| Compound | Symmetry | Case | Theory | V/N [A^3/atom] | expt. |
|---|---|---|---|---|---|
| InCuSr₂O₃Se | P4/nmm | - | MACE-MPA-0 (machine-learned potential) | 17 | - |
| Zn₂Hg₅S₇ | I4̄m2 | - | rev-vdW-DF2 | 25 | - |
| cubic InN | - | uniaxially strained by +2% along [110] | LDA | 15 | unstrained InN (P63mc): volume = 15.39 Å³/atom (diffraction) |
| Pd₂HfSr | P4/mmm | - | SevenNet-l3i5 (machine-learned potential) | 22 | - |